| Compound | Symmetry | System | Theory | Result | measured |
|---|---|---|---|---|---|
| tetragonal Ag₇Cu₃ | P4/mmm | - | DFT-HSE06 | DOS near EF (about ±0.2 eV) 0.247 states/eV per atom | - |
| (101̄0) hexagonal Hf₂V₃Fe surface | P6₃/mmc | 4.4 Å thick film | DFT-PBEsol | DOS near EF (about ±0.2 eV) 1.434 states/eV per atom | - |
| Pd3Cu2In | Cmmm | (010) surface, 18.5 Å film | DFT-HSE06 | DOS near EF (about ±0.2 eV) 0.221 states/eV per atom | - |
| (100) orthorhombic Ag₄Al₃ surface | Immm | 7.6 Å thick film | DFT-r2SCAN | DOS near EF (about ±0.2 eV) 0.290 states/eV per atom | - |
| (010) orthorhombic Au₄ZnGe surface | Fddd | 11.3 Å thick film | DFT (LDA) | DOS near EF (about ±0.2 eV) 0.400 states/eV per atom | - |
| PtAg | R-3m | (0001) surface, 9.4 Å film | DFT-HSE06 | DOS near EF (about ±0.2 eV) 0.425 states/eV per atom | - |
| (110) tetragonal TiNbWAl surface | P4mm | 11.5 Å thick film | DFT (LDA) | DOS near EF (about ±0.2 eV) 0.796 states/eV per atom | - |
| (100) tetragonal V₇Ge surface | I4/mmm | 10.5 Å thick film | r2SCAN+SOC | DOS near EF (about ±0.2 eV) 1.270 states/eV per atom | - |
| monoclinic Ti₂Fe₃Pt₄ | C2/m | - | HISS | DOS near EF (about ±0.2 eV) 0.308 states/eV per atom; spin polarization around the Fermi energy -3.31 %; maximum spin magnetic moment on a single atom 3.425 μB | - |
| rhombohedral YScPd₄Sn₂ | R3̄m | - | DFT-r2SCAN | DOS near EF (about ±0.2 eV) 0.465 states/eV per atom | - |
| Ti3InAl2 | P4/mmm | - | DFT-PBEsol | DOS near EF (about ±0.2 eV) 0.867 states/eV per atom; arithmetic mean of the Voigt and Reuss shear moduli 69.89 GPa; isotropic Young's modulus in the Voigt–Reuss–Hill (VRH) scheme 174.7 GPa; elastic modulus C11 211.4 GPa; elastic modulus C12 59.87 GPa; elastic modulus C13 82.58 GPa | - |
| Zr3Ir2NiZnAl2 | Amm2 | - | BEEF-vdW | DOS near EF (about ±0.2 eV) 0.630 states/eV per atom | - |
| orthorhombic iron monoaluminide | Imma | - | DFT-PBEsol | DOS near EF (about ±0.2 eV) 0.832 states/eV per atom; average vF 2.825 10⁵ m/s; spin polarization around the Fermi energy -33.37 %; maximum spin magnetic moment on a single atom 1.768 μB | FeAl (Pm-3m): ordered moment 0 μB (for Fe) |
| (101̄0) trigonal Mg₂Ag₃In surface | P3̄m1 | 16.2 Å thick film | vdW-DF-cx | DOS near EF (about ±0.2 eV) 0.306 states/eV per atom | - |
| (110) orthorhombic HfZrCoNi surface | Amm2 | 5.0 Å thick film | vdW-DF2 | DOS near EF (about ±0.2 eV) 0.884 states/eV per atom | - |
| monoclinic HfTaS₂Se₂ | Cm | two-dimensional structure, 2-layer-thick film | HISS | DOS near EF (about ±0.2 eV) 0.265 states/eV per atom | - |
| HfNiSi2 | P4/nmm | (100) surface, 7.3 Å film | r2SCAN+rVV10 | DOS near EF (about ±0.2 eV) 0.519 states/eV per atom | - |
| tetragonal Fe₃Pt₂ | I4/mmm | - | DFT-r2SCAN | DOS near EF (about ±0.2 eV) 0.663 states/eV per atom; spin polarization around the Fermi energy -63.87 %; maximum spin magnetic moment on a single atom 3.289 μB | - |
| CaPt₂Ga₂ | - | (100) surface slab, thickness: approx. 8 Å, indexing: ordered cell | DFT-HSE06 | DOS near EF (about ±0.2 eV) 0.340 states/eV per atom | - |
| Mg₂CuNiGe₂ | - | (010) surface slab, ~12 Å slab cut parallel to the {001} planes of the tetragonal parent structure | mBEEF | DOS near EF (about ±0.2 eV) 0.524 states/eV per atom | - |
| (100) tetragonal Co₂PtNi surface | I4/mmm | 7.2 Å thick film | r2SCAN+rVV10 | DOS near EF (about ±0.2 eV) 0.919 states/eV per atom; spin polarization around the Fermi energy -71.49 %; maximum spin magnetic moment on a single atom 2.213 μB | - |
| (100) tetragonal Zr₂Co₂Sn surface | P4/mbm | 14.2 Å thick film | DFT-HSE06 | DOS near EF (about ±0.2 eV) 0.470 states/eV per atom | - |
| (111) cubic Ti₃Te surface | Pm3̄m | 14.1 Å thick film | DFT (LDA) | DOS near EF (about ±0.2 eV) 1.276 states/eV per atom | - |
| tetragonal CoPt₄Ni | P4/mmm | - | DFT-HSE06 | DOS near EF (about ±0.2 eV) 0.338 states/eV per atom; spin polarization around the Fermi energy -15.56 %; maximum spin magnetic moment on a single atom 2.366 μB | - |
| Ru | R-3m | (0001) surface, 4.3 Å film | OFR2 | DOS near EF (about ±0.2 eV) 1.367 states/eV per atom | - |
| (110) tetragonal NbRu₃Ge₂ surface | P4/mmm | 6.3 Å thick film | rev-vdW-DF2 | DOS near EF (about ±0.2 eV) 0.521 states/eV per atom | - |
| ZrMnPt2 | - | (100) film, about 8 Å thick, with Fe for the outermost Mn | DFT-r2SCAN | DOS near EF (about ±0.2 eV) 0.667 states/eV per atom; spin polarization around the Fermi energy -14.15 %; maximum spin magnetic moment on a single atom 3.986 μB | - |
| TiRh5Zn2 | I4/mmm | (100) surface, 3.9 Å film | DFT-PBEsol | DOS near EF (about ±0.2 eV) 1.328 states/eV per atom | - |
| tetragonal lanthanum platinum borocarbide | I4/mmm | - | MVS | DOS near EF (about ±0.2 eV) 0.340 states/eV per atom | - |
| (100) tetragonal Rh₃Pt surface | I4/mmm | 5.7 Å thick film | DFT-r2SCAN | DOS near EF (about ±0.2 eV) 1.593 states/eV per atom | - |
| (110) tetragonal ZrNbMn₂ surface | P4/mmm | 4.3 Å thick film | DFT-PBEsol | DOS near EF (about ±0.2 eV) 1.272 states/eV per atom; spin polarization around the Fermi energy -37.91 %; maximum spin magnetic moment on a single atom 1.865 μB | - |
| (100) monoclinic Fe₂Pd₃Ni surface | C2/m | 11.8 Å thick film | BEEF-vdW | DOS near EF (about ±0.2 eV) 0.810 states/eV per atom; spin polarization around the Fermi energy -63.20 %; maximum spin magnetic moment on a single atom 3.208 μB | - |